Calculated properties

We ran r2SCAN on Cd6Cu (space group R-3, No. 148) (keeping the Ag6Cu lattice) and found that its calculated energy gap is 0.00 eV.

When ordered SnSe0.25S0.75 (space group Cm, No. 8) (Cm atomic arrangement with 50% mixed pairs) is calculated with evGW0@r²SCAN, the calculated energy gap is 0.59 eV. Experimentally, SnSe0.25S0.75 (alloy, orthorhombic, Pnma) has a smallest direct gap of 1.2 eV (film, UV-Vis transmission).